Computed values

compound & space group & system & theory & remark & calculated band-gap energy [eV] & lab value \\
\hline
C$_2$HfY & R$\bar{3}$m, rhombohedral & on the lattice of YNbC2 & DFT (PBE) & - & 0.00 & - \\
IK & P6$_3$/mmc, hexagonal & - & GW (G₀W₀@PBE) & - & 5.84 & IK (phase not stated): band gap 6.31 eV (10 K) \\
β-N$_4$Si$_3$ & - & at 4 GPa, started as P63/m & PBEsol0 & - & 6.48 & N4Si3 (amorphous) at ambient pressure: band gap 5.0 eV (298 K) \\
CNb$_2$Si & Pmmn, orthorhombic & at 4 GPa & PW91 & - & 0.00 & - \\
TaW$_7$ & P$\bar{4}$m2, tetragonal & - & DFT (PBEsol) & - & 0.00 & - \\
CGe$_3$Si$_6$Sn$_2$ & Cm, monoclinic & -2.25% biaxial strain in the (001) plane, other dimensions held & DFT (r2SCAN) & - & 0.00 & - \\
Cl$_6$Re & R$\bar{3}$, rhombohedral & -3% uniaxial strain along [0001], other dimensions held & rev-vdW-DF2 & - & 0.00 & - \\
O$_4$SiZr & Cm, monoclinic & - & B3LYP & - & 6.64 & O4SiZr (I41/amd): band gap 7.1 eV (estimate from synchrotron-excited luminescence spectra) \\
NiPd$_2$PtSi$_4$ & Pm, monoclinic & +2.25% uniaxial strain along [010], other dimensions held & DFT (PBEsol) & - & 0.00 & - \\
SnSi2O6 & C222 & - & HSE03 & - & 4.87 & - \\
TaW2 & Fmmm & +1.5% biaxial strain in the (001) plane, other dimensions held & DFT (PBE) & - & 0.00 & - \\
ordered Ta$_{0.8}$Nb$_{0.2}$C & R$\bar{3}$m, rhombohedral & -0.5% biaxial strain in the (0001) plane & DFT (PBE) & - & 0.00 & - \\
BaAl2B2O7 & R32 & - & HSE06@PBE & - & 6.45 & optical gap 6.19 eV \\
Ba2ZrSnO6 & Fm-3m & at 6 GPa & DFT (PBE) & - & 4.25 & BaZr0.5Sn0.5O3 (alloy, Pm-3m) at ambient pressure: band gap 4.2 eV (UV-vis diffuse reflectance at room temperature) \\
CdO$_6$TaV & P$\bar{1}$, triclinic & P-1 order with 67% unlike pairs & HSEsol & - & 3.68 & - \\
ordered MnSn$_{0.5}$Si$_{0.5}$ & P$\bar{6}$m2, hexagonal & - & revTPSS & - & 0.00 & - \\
Co$_4$HfSi$_4$Zr & C2/m, monoclinic & +2% biaxial strain in the (100) plane & optB88-vdW & - & 0.00 & - \\
nitratine (NaNO3) & R-3c & at 4 GPa & DFT (PBEsol) & - & 3.08 & - \\
Al2SbP & R3m & - & HSE06@PBE & - & 1.06 & - \\
cubic AsB & F$\bar{4}$3m, cubic & -1.6% biaxial strain in the (001) plane & GW (G₀W₀@PBE) & - & 1.67 & unstrained AsB (cubic (zinc blende), F-43m): band gap 1.82 eV (single crystal, 300 K, UV-visible absorption) \\
BaSnZrTiO6 & F-43m & - & hybrid DFT (HSE06) & - & 3.43 & - \\
Al4P3As & Amm2 & +2% biaxial strain in the (001) plane & DFT (PBE) & - & 1.33 & - \\
HfSe$_6$TaV & P3m1, trigonal & - & optB88-vdW & - & 0.00 & - \\
Ge$_2$SbScTe$_5$ & P3m1, trigonal & +2% uniaxial strain along [1-100], other dimensions held & hybrid DFT (HSE06) & - & 0.66 & - \\
Ag$_3$Se$_2$Tl & C2/m, monoclinic & -1.6% biaxial strain in the (001) plane & WC & - & 0.30 & - \\
ordered Sn$_{0.375}$Si$_{0.625}$ & Cm, monoclinic & - & DFT (PBEsol) & doubtful: the gap is so narrow that the bands may be crossed or inverted & 0.10 & - \\
Co$_2$GePd$_2$Si$_3$ & Pm, monoclinic & on the lattice of Co2Ni2GeSi3 & RPBE & - & 0.00 & - \\
MgPbZnS3 & Imm2 & at 6 GPa & GLLB-SC & - & 0.96 & - \\
Zr4S5Se3 & - & sheet, +3.2% biaxial strain in its plane & RPBE & - & 0.97 & - \\
Cl$_4$Sn & P2/c, monoclinic & +2.4% biaxial strain in the (001) plane & PBE+D3(BJ) & - & 2.34 & - \\
ordered HgSe$_{0.5}$Te$_{0.5}$ & P3m1, trigonal & - & r2SCAN+D3(BJ) & - & 0.00 & - \\
Mn2Cu3 & C2/m & - & DFT (PBEsol) & - & 0.00 & - \\